PBE+D3(BJ) run on WSTe [P6_3mc] finished: bulk modulus = 61 GPa
GFN1-xTB (tight binding) run on Ga5AlP6 [P3m1], (0001) plane strained biaxially by +1%, remaining dimensions unchanged finished: strain energy Es = 2.336 meV atom⁻¹, mean biaxial stress (tension positive) = 1.631 GPa
PBEsol run on Na3SbAs2Cl2 [Fmm2] finished: electronic DOS in a window of about ±0.2 eV centered on the Fermi energy = 0.376 states/eV per atom
r²SCAN run on Al4GeO8 [C2/m] finished: CBM effective mass = 0.43 m0
PBEsol run on NaSbO2 [P4mm], +1% biaxial strain parallel to (110) finished: strain energy Es = 0.936 meV atom⁻¹, mean biaxial stress (tension positive) = 1.225 GPa
RPBE run on PbZnSe2 [P3m1] finished: V/N = 33.1 A^3/atom
PBEsol run on FeO [Fm-3m], +4.5% uniaxial deformation along [111], cell otherwise fixed finished: electronic DOS in a window of about ±0.2 eV centered on the Fermi energy = 0.687 states/eV per atom, average Fermi velocity = 2.799 10⁵ m/s, near-EF spin polarization = -98.77 %, maximum local spin moment = 3.611 μ_B, σ (uniaxial, tension positive) = 10.69 GPa [observed: FeO (Fm-3m): ordered moment 4.03 μB (for Fe, for the composition Fe₀.₉₉O, at 8 K, by neutron diffraction, on a powder)]
PBE+U run on Cr3P2O8 [P2_1/c] finished: maximum local spin moment = 3.770 μ_B
revPBE run on RhCuAl4 [I422], +1.2% uniaxial strain along [001] (remark: doubtful) finished: electronic DOS in a window of about ±0.2 eV centered on the Fermi energy = 0.383 states/eV per atom
PBEsol run on Cu2SSe [P-6m2] finished: V/N = 17.9 A^3/atom
MACE-MPA-0 (machine-learned potential) run on Al5N2P2As [I-4m2] (remark: doubtful: it relaxed to a cell whose proportions differ from the given one's by over 8%) finished: V/N = 16.2 A^3/atom
PBEsol+D3(BJ) run on Li2PbIn [Fm-3m] finished: V/N = 18.8 A^3/atom
PET-OMat-S (machine-learned potential) run on Ga4AlP2As3 [R3m] finished: minimum optical phonon frequency ω_min at the Γ point (imaginary modes negative) = 45.54 1/cm
PBE0 run on ZrSi3O8 [C2/m] finished: theoretical band gap = 5.65 eV
PBEsol run on SnSi2Ge3 [Imm2], -0.5% uniaxial strain along [001] finished: minimum optical phonon frequency ω_min at the Γ point (imaginary modes negative) = 61.40 1/cm
PBEsol run on RuFeS4 [P2/m], +1% biaxial strain parallel to (010) finished: minimum optical phonon frequency ω_min at the Γ point (imaginary modes negative) = 179.9 1/cm
HSE03 run on Ba2PbOsO6 [Fm-3m], at a pressure of 3 GPa finished: theoretical band gap = 0.00 eV
PBEsol run on Al4NP2As [R3m] finished: V/N = 18.3 A^3/atom
Stillinger-Weber (force field) run on Hg5Se4Te [I-4m2] finished: G_Hill = 17.22 GPa, Hill-averaged Young's modulus = 46.23 GPa, C11 = 72.13 GPa, C12 = 32.71 GPa, C13 = 40.80 GPa, C33 = 67.13 GPa
EAM (force field) run on Co2Al5 [P6_3/mmc], -1.5% biaxial strain parallel to (0001) finished: V/N = 13.3 A^3/atom [observed: unstrained Co2Al5 (P63/mmc): volume 13.67 Å³/atom (diffraction)]
r2SCAN+D3(BJ) run on Pt2SSe3 [P2/m] finished: formation energy = -0.46 eV atom⁻¹
PBE run on KScZr2O6 [Amm2] finished: theoretical minimum direct energy gap = 3.665 eV
LDA run on Mg2CdZn2O5 [R3m], uniaxial [11-20] strain of +1% finished: mh* (harmonic average over directions) = 0.914 m0
PBE run on PdCuIn [P3m1] finished: theoretical density = 9.719 g cm⁻³, mean nearest-neighbor separation = 2.664 angstrom, unit cell dimension a = 4.375 angstrom, length of lattice vector c = 2.936 angstrom, mean Pd-site bond distance (CN = 14) = 2.943 angstrom
PET-MAD-S 1.6 (machine-learned potential) run on CdZnTe2 [P3m1], +1% biaxial strain in the (0001) plane finished: V/N = 32.2 A^3/atom
PBE run on FeNiB [Amm2], uniaxial [001] strain of +0.5% finished: magnetic moment = 0.66 μB/atom
PBE run on Na3CaYSe4 [P-43m] finished: formation energy = -1.33 eV atom⁻¹
r2SCAN+D3(BJ) run on AlI3, isolated sheet, in-plane strain: +1%, biaxial finished: electron affinity (EA) = 3.64 eV
MS2 run on TaAl [Cmmm] finished: theoretical band gap = 0.00 eV [observed: TaAl (phase not stated): band gap 0 eV (metallic, no gap)]
PBEsol run on BaPbO3 [Imma], +2.4% biaxial strain in the (001) plane finished: V/N = 16.5 A^3/atom [observed: unstrained BaPbO3 (Imma): volume 15.44 Å³/atom (diffraction)]
r2SCAN+D3(BJ) run on cinnabar-type HgO finished: V/N = 16.2 A^3/atom [observed: HgO (Imm2): volume 16.13 Å³/atom (diffraction)]
PBEsol run on MoSSe, isolated sheet, in-plane strain: -2%, biaxial (remark: doubtful) finished: ionisation energy = 5.22 eV